{"compound": "NbTi", "space_group": "Fd-3m", "method": "PET-OMAD-S (machine-learned potential)", "aggregate compressional wave velocity VP [km/s]": 4.429, "aggregate shear-wave velocity VS [km/s]": 1.265, "θD from elastic constants [K]": 167.2, "experiment": "Ti0.5Nb0.5 (alloy, Im-3m): Debye temperature = 236 K (calorimetric, read from smoothed curve through measured data, low-temperature specific heat)"}
{"compound": "Ag₂CaSeTe", "space_group": "P3m1", "method": "HSE06", "average volume per atom [Å³ per atom]": 26}
{"compound": "BeSiSb2", "space_group": "I-42d", "method": "r2SCAN", "volumetric mass density [g/cm^3]": 4.719, "mean nearest-neighbour (NN) spacing [Å]": 2.488, "cell parameter a [Å]": 5.824, "cell length c [Å]": 11.65, "average distance from the Sb site to its 4 nearest neighbors [Å]": 2.524}
{"compound": "Au₂I₆Ra", "space_group": "I4/mmm", "method": "PBEsol", "near-Fermi-level density of states (DOS, window half-width ≈ 0.2 eV) [states/eV per atom]": 0.386, "VRH shear modulus G [GPa]": 9.05, "VRH-averaged elastic modulus E [GPa]": 24.74, "VRH Poisson's ratio": 0.368, "aggregate compressional wave velocity VP [km/s]": 2.488, "aggregate shear-wave velocity VS [km/s]": 1.138}
{"compound": "Cd₄S₃Se₃Zn₂", "space_group": "P3m1", "method": "MACE-MPA-0 (machine-learned potential)", "average volume per atom [Å³ per atom]": 26}
{"compound": "BGaP₂", "space_group": "P3m1", "method": "HSE06", "calculated VBM–CBM gap [eV]": 0.8}
{"compound": "Ba3CaSn2Bi2", "space_group": "Fmmm", "method": "PET-OMat-S (machine-learned potential)", "ΔEf [eV per atom]": -0.6}
{"compound": "Hf2SnNbSe8", "space_group": "P3m1", "method": "LDA", "near-Fermi-level density of states (DOS, window half-width ≈ 0.4 eV) [states/eV per atom]": 0.250}
{"compound": "Pb5SnS2Te4", "space_group": "Pm", "system": "-2.4% biaxial strain in the (100) plane", "method": "r2SCAN", "E(ε) − E(0) [meV atom⁻¹]": 5.550, "average in-plane stress (σxx + σyy)/2 (tensile > 0) [GPa]": -1.134}
{"compound": "tungsten hemiboride", "space_group": "I4/mcm", "system": "biaxial ε∥ = -0.75%, (110) plane", "method": "WC", "near-Fermi-level density of states (DOS, window half-width ≈ 0.2 eV) [states/eV per atom]": 0.577}
{"compound": "BaPt2Zn4", "space_group": "I4/mmm", "method": "HSE06", "remark": "without LO-TO splitting", "highest phonon wavenumber at q = 0 (without LO–TO splitting) [cm-1]": 208}
{"compound": "MgCdZn2Se2S2", "space_group": "C2", "method": "HISS", "average volume per atom [Å³ per atom]": 23}
{"compound": "Cu₂InLa₂", "space_group": "Immm", "method": "r2SCAN", "θD from elastic constants [K]": 182.8}
{"compound": "Cl₆In₂PbZn", "space_group": "R3", "method": "TASK", "mh* (harmonic average over directions) [m_e]": 2.527}
{"compound": "hexagonal-diamond germanium", "space_group": "P6₃/mmc", "system": "uniaxial strain ε = -2% along [1-100]", "method": "PBEsol", "lowest Γ-point phonon frequency excluding acoustic modes (imaginary reported as negative) [cm-1]": 49.16}
{"compound": "rock-salt strontium monoselenide", "system": "biaxial ε∥ = -3.6%, (001) plane", "method": "PET-MAD-S 1.6 (machine-learned potential)", "E(ε) − E(0) [meV atom⁻¹]": 32.50, "average in-plane stress (σxx + σyy)/2 (tensile > 0) [GPa]": -5.155}
{"compound": "B₄NP₃", "space_group": "P3m1", "method": "r²SCAN+rVV10", "average volume per atom [Å³ per atom]": 10}
{"compound": "AgGeRh₂", "space_group": "P4/mmm", "method": "r²SCAN+rVV10", "near-Fermi-level density of states (DOS, window half-width ≈ 0.2 eV) [states/eV per atom]": 0.618, "average Fermi velocity [10⁵ m/s]": 3.001}
{"compound": "Fr2Cs3HBr4", "space_group": "Cm", "method": "PET-MAD-S 1.6 (machine-learned potential)", "frequency of the highest optical mode at Γ in the computed cell [cm-1]": 399.6}
{"compound": "As₂AuK₅", "space_group": "R-3m", "method": "MACE-MPA-0+D3(BJ) (machine-learned potential)", "average volume per atom [Å³ per atom]": 30, "experiment": "As2AuK5 (P63/mmc): volume = 34.15 Å³/atom (diffraction)"}
{"compound": "manganous oxide", "space_group": "P6₃mc", "system": "at the lattice parameters of CdO", "method": "HSE06", "lowest Γ-point phonon frequency excluding acoustic modes (imaginary reported as negative) [cm-1]": 111.3}
{"compound": "Rb2TiCl6", "space_group": "P-3m1", "method": "r²SCAN-L", "average volume per atom [Å³ per atom]": 26, "experiment": "Rb2TiCl6 (Fm-3m): volume = 27.13 Å³/atom (diffraction)"}
{"compound": "NbWTe4", "space_group": "P2/m", "method": "rVV10", "volumetric mass density [g/cm^3]": 7.948, "mean nearest-neighbour (NN) spacing [Å]": 2.798, "cell parameter a [Å]": 6.318, "cell parameter along the b axis [Å]": 3.648, "cell length c [Å]": 7.437, "cell angle beta (conventional cell) [°]": 106.4}
{"compound": "Cd₇S₄Se₃", "space_group": "R3m", "method": "r2SCAN", "mh* (harmonic average over directions) [m_e]": 0.393}